1. rock-salt AgCl (Fm-3m), +3% shear strain between [001] and [110]: r2SCAN theoretical band gap 1.4 eV; vs measured: unstrained AgCl (Fm-3m): band gap = 3.2 eV (indirect)
2. La2Si2O7 (Fd-3m): r2SCAN+rVV10 (remark: without LO-TO splitting) ω_max(Γ) 684 cm-1
3. Ge2Bi2Te5 (R3m), +1% biaxial strain in the (0001) plane: rev-vdW-DF2 strain perpendicular to the (0001) plane -0.871 %
4. rhombohedral NiO (R-3m): LDA (remark: doubtful: it includes the strain energy of another functional's geometry) formation energy -0.7 eV atom⁻¹; vs measured: formation enthalpy = -239.7 kJ/mol (powder, 298 K, experimental value from Kubaschewski's thermochemical tables)